Computed values

SrCaCu2O4 (space group P4/mmm, #123), V_O^0, periodic cell with 32 atoms; DFT-PBEsol; largest host-atom relaxation distance 0.147 Å
(010) ordered Sn0.25Si0.25Ge0.5 surface (space group Fmm2, #42), 9.9 Å slab, dangling bonds saturated with H; PBE+D3 (remark: doubtful: it includes the strain energy of another functional's geometry); surface formation energy with respect to the bulk and H2 molecules 0.572 J m-2
mercury selenide, thin film exposing the (110) face, thickness ≈ 9 Å; DFT (LDA); electron affinity χ 4.83 eV
zinc-blende FeN (space group F-43m), (110) surface, 6.0 Å film; DFT-r2SCAN (remark: doubtful); valence band maximum below the vacuum level 5.30 eV
RhCuAl4 (space group I422, #97); DFT-PBEsol; cell parameter a 5.976 Å; lattice constant c 4.992 Å; volumetric mass density 5.112 g cm⁻³; mean nearest-neighbour (NN) spacing 2.538 Å; smallest interatomic separation 2.496 Å
Ta3HfMn2Sb2 (space group Pm); DFT-PBE; theoretical band-gap energy 0.00 eV
(001) rock-salt tin telluride surface, 15.7 Å thick; DFT-HSE06; valence band maximum below the vacuum level 4.10 eV
Ag2CuAl (space group P3m1, #156); DFT-PBEsol; elastic constant C33 204.8 GPa; elastic constant C44 38.28 GPa
FeCo3 (space group C2/c, #15); AM05; net magnetic moment μ 1.77 μB/atom
ordered Al0.75Ga0.25As (space group P-43m, #215); HSE06@PBE; theoretical band-gap energy 1.87 eV; vs lab value: Al0.75Ga0.25As (alloy, F-43m): band gap 2.0 eV (300 K, indirect, Schottky barrier photoresponse)
CsGaRe2O6 (space group P4/mmm, #123), N_O (4-fold site), 16.7% N doping; DFT-PBEsol (remark: doubtful); spin polarisation near the Fermi level -14.61 %; total spin moment per cell 0.546 μ_B
Au6Cu (space group R-3m), neutral Au interstitial, 28-atom cell, Cu-rich; DFT-PBE; E_f 2.19 eV
Nb3S3Te2Se, freestanding sheet; DFT-PBEsol; theoretical band-gap energy 0.00 eV
WSTe (space group P6_3mc, #186), freestanding sheet, layer number N = 1; PET-MAD-S 1.6+D3(BJ) (machine-learned potential); cleaving energy 0.48 J m-2
(100) Pt3Au2Cu surface (space group C2/m, #12), 8.5 Å thick; DFT-PBE (remark: doubtful); N(E) within ~0.2 eV of E_F 0.652 states/eV per atom
(11-20) MoSiC2 surface (space group R3m, #160), 7.8 Å thick; DFT-PBEsol; theoretical band-gap energy 0.00 eV
Si3CO8 (space group C2, #5); DFT-PBEsol; heat of formation -2.35 eV/atom
CoPt, (11-20) film, about 8 Å thick ({110} on the underlying cubic axes), with Ir for the outermost Co; vdW-DF-cx; net magnetic moment μ 0.82 μB/atom
(11-20) SnCd2Se2Te surface (space group P3m1, #156), 6.3 Å thick; DFT-PBEsol; work function Φ 4.62 eV
ScCuTe2 (space group P3m1); DFT-PBE (remark: doubtful: the gap is so narrow that the bands may be inverted); harmonic average of the effective mass of holes over crystal directions 0.351 m_0
(0001) YbMg2Sb2 surface (space group P-3m1, #164), 7.4 Å thick; DFT-PBEsol; surface formation energy 0.60 J m-2
BaCdSbF (space group P4/nmm, #129), Te_Sb, 12.5% Te doping; DFT-PBE; cell parameter a 4.721 Å; lattice constant c 9.650 Å; ⟨d⟩ from the doped site to its 4 NNs 3.075 Å; per-atom volume change ΔV/V_0 0.514 %
Ni2GeSi (space group P21/m), (010) surface, 5.0 Å film; DFT-PBEsol; theoretical band-gap energy 0.00 eV
ordered Sc0.5Al0.5N (space group R3m, #160); DFT (LDA); cell parameter a 3.222 Å; lattice constant c 16.06 Å; volumetric mass density 3.448 g cm⁻³; mean nearest-neighbour (NN) spacing 1.933 Å; smallest interatomic separation 1.882 Å
MgZn3O4 (space group Amm2), (010) surface, 3.8 Å film; DFT (LDA) (remark: doubtful: the cell's symmetry or starting geometry may have kept it from a lower structure); work function Φ 5.90 eV
TaWGe2Si2, thin film exposing the (100) face, about 8 Å thick, orientation given in the ordered crystal's axes, with tin in place of the outermost germanium; PW91; theoretical band-gap energy 0.00 eV
(10-10) zinc oxide surface, 8.5 Å thick; DFT-PBEsol; electron affinity χ 4.92 eV; vs lab value: electron affinity 4.6 eV ((10-10) face)
GeBi2Se4 (space group R3m), sheet, 1 layer; LAK (remark: doubtful); valence band maximum below the vacuum level 5.91 eV
InGaPSb (space group P222_1, #17), V_P^0, supercell size: 32 atoms, reference: pure elements; DFT-PBEsol (remark: doubtful: it includes the strain energy of another functional's geometry); E_f 2.02 eV
B2NP (space group R3m, #160); HSE06@PBE; theoretical band-gap energy 1.03 eV
TiSe2O6 (space group P21/c); DFT-PBEsol; V/N 14.1 Å³ per atom; vs lab value: volume 13.75 Å³/atom (diffraction)
(11-20) In2Ga2AlSb5 surface (space group R3m, #160), 9.0 Å thick; PET-MAD-S 1.6 (machine-learned potential); surface formation energy 0.51 J m-2